Simulation summary

| formula | space group | system | measured | theory | result |
|---|---|---|---|---|---|
| monoclinic PtSBr$_{2}$ | P2$_{1}$/m | +2% biaxial strain in the (100) plane, other dimensions held | - | LDA | strain energy per atom 4.824 meV/atom; average in-plane stress (tensile positive) 1.634 GPa |
| hexagonal PtBa | P6$_{3}$/mmc | - | volume = 30.01 Å³/atom (293 K, diffraction) | OFR2 | volume 29 Å³/atom |
| PbSi5C4Ge2 | P3m1 | - | - | r²SCAN | lattice constant a 3.434 Å; cell parameter along the c axis 17.34 Å; crystallographic density D$_{x}$ 5.072 g cm⁻³; avg. NN distance r$_{NN}$ 1.983 Å |
| cubic ScCu$_{4}$Zn | F$\bar{4}$3m | - | - | PBEsol | bulk modulus B 133 GPa |